Calculated properties

ZrGeO4 [R-3m], +2.4% shear strain between [1-100] and [0001]; HSE06@PBE; calculated smallest direct gap 6.263 eV
VSnSe4, sheet, -0.5% uniaxial strain in its plane, at right angles to a shortest lattice vector; PBEsol; density of states within about 0.2 eV of the Fermi level 0.477 states/eV per atom; energy relative to the unstrained cell 0.259 meV/atom; uniaxial stress, positive in tension -0.338 N/m
N₇Nb₂Zr₅ [C2/m, monoclinic]; PET-OMAD-S (machine-learned potential); volume 11.4 Å³/atom
CuCl [I41/amd]; PBE; volume 23.4 Å³/atom; vs experiment: CuCl (P63mc): volume 21.25 Å³/atom (diffraction)